Computed values

Formula & Space group & Functional & Result & experiment \\
\hline
Co$_2$MnHf & No. 225 & DFT-r2SCAN & bulk elastic modulus 167 GPa & - \\
AuRbCl$_3$ & No. 12 & r2SCAN+rVV10 & ρ 4.59 g/cm^3; energy relative to the most stable decomposition products -1 meV atom⁻¹; cohesive energy 2.97 eV per atom & - \\
tetragonal spinel Mn$_2$LiO$_4$ & - & DFT-r2SCAN & heat of formation -2.13 eV per atom & Mn2LiO4 (Fd-3m): formation enthalpy -1381 kJ/mol (298 K) \\
WTl$_4$O$_5$ & No. 82 & DFT-r2SCAN & heat of formation -1.41 eV per atom & - \\
GaGe$_2$As & No. 160 & r2SCAN+rVV10 & total magnetic moment per atom 0.00 Bohr magnetons per atom & - \\
MoVTlCl$_6$ & No. 156 & r2SCAN+U & maximum on-site magnetic moment 2.52 μB; spontaneous magnetization 0.26 T & - \\
GaGd$_2$Ge$_2$ & No. 127 & DFT-r2SCAN & ferromagnetic stabilization energy relative to the lowest competing magnetic order -25 meV per magnetic atom & - \\
MgLi$_2$Ge$_5$ & No. 122 & DFT-r2SCAN & ρ 4.01 g/cm^3; energy relative to the most stable decomposition products 70 meV atom⁻¹; cohesive energy 3.18 eV per atom & - \\